GGA-PBEsol run on Cd₂Mg₄S₂Te₃Se in Cm, #8 finished: volume = 29 Å³/atom
rev-vdW-DF2 run on SnBiTe₃ in P2₁/m, #11 finished: volume = 33 Å³/atom
HSE run on 3R-CuInO₂ finished: volume = 14 Å³/atom; vs measured: volume 13.60 Å³/atom (diffraction)
PET-MAD-S 1.6 (machine-learned potential) run on Y2SnGe in C2/m, 2 + 2 superlattice finished: volume = 25 Å³/atom
GGA-PBEsol run on Ca₂AgO₃ in C2/m, #12 finished: volume = 13 Å³/atom
GGA-PBEsol run on ZrHf2Se in Cmcm finished: volume = 20 Å³/atom
PET-OMat-S (machine-learned potential) run on TaWN in P4/nmm, #129 finished: volume = 13 Å³/atom
HSE run on CaYSe₂ in P4/mmm, #123 finished: volume = 25 Å³/atom
GGA-PBEsol run on HfTiGe in P4/nmm finished: volume = 17 Å³/atom
r²SCAN run on AgScS₂ in I4̄2d, #122 finished: volume = 24 Å³/atom
GGA-PBEsol run on CuInSeS in P-4, 2 + 2 superlattice finished: volume = 22 Å³/atom
r²SCAN run on NbCu₂ in Fd3̄m, #227 (remark: doubtful) finished: volume = 14 Å³/atom
GGA-PBEsol run on V6GaNi in P-4m2, 2 + 2 superlattice finished: volume = 13 Å³/atom
MACE-MPA-0 (machine-learned potential) run on chalcopyrite ZnSnAs₂ finished: volume = 26 Å³/atom; vs measured: volume 25.04 Å³/atom (diffraction)
PET-OMat-S (machine-learned potential) run on CdCoNiIn in F4̄3m, #216 (remark: not the ground state) finished: volume = 15 Å³/atom
PET-MAD-S 1.6 (machine-learned potential) run on CdHfPd₂ in Fm3̄m, #225 finished: volume = 17 Å³/atom